Formula	Space group	System	Functional	Calculated energy band gap [eV]	experiment
ScCu2GaO4	P-3m1	on the lattice of ScCu2InO4	WC	0.47	-
orthorhombic Cs<sub>2</sub>LiSbBr<sub>6</sub>	#38	shear strain of +2.25% between the [001] and [100] directions	LDA	0.51	-
monoclinic ordered HgS<sub>0.5</sub>Te<sub>0.5</sub>	#8	-	PBE	0.00	-
orthorhombic ordered In<sub>0.75</sub>Ga<sub>0.25</sub>As	#38	-	MS2	0.00	In0.75Ga0.25As (alloy, F-43m): band gap = 0.57 eV (13 K, photoluminescence)
Zn2STe	P3m1	-	PBEsol	0.28	ZnS0.5Te0.5 (alloy): band gap = 2.36 eV
orthorhombic diantimony trisulfide	#62	+0.75% strain applied along the [010] axis	PBE+D3(BJ)	1.22	unstrained Sb2S3 (orthorhombic, Pnma): band gap = 1.7 eV (300 K)
K5AgS3	P-62m	-	PBEsol	1.15	-
trigonal YLuAl₂O₆	No. 164	+3.6% [0001] uniaxial strain	SCAN	4.22	-